When CsCl-type TmIr is calculated with r²SCAN, the bulk modulus of elasticity is 154 GPa.
We ran r²SCAN on B2 TiCo (Pm-3m) and found that its bulk modulus of elasticity is 160 GPa. As measured, TiCo (Pm-3m) has a bulk modulus of 154 GPa.
When Ti5WMn4 (P4/mmm) is calculated with r²SCAN, the bulk modulus of elasticity is 83.7 GPa.
When Ag2CuTeSe4 (I-4) is calculated with r²SCAN+rVV10, the bulk modulus of elasticity is 55.9 GPa and the universal anisotropy factor AU is 1.0.
We ran r²SCAN on NiAsS (P213) and found that its bulk modulus of elasticity is 111 GPa.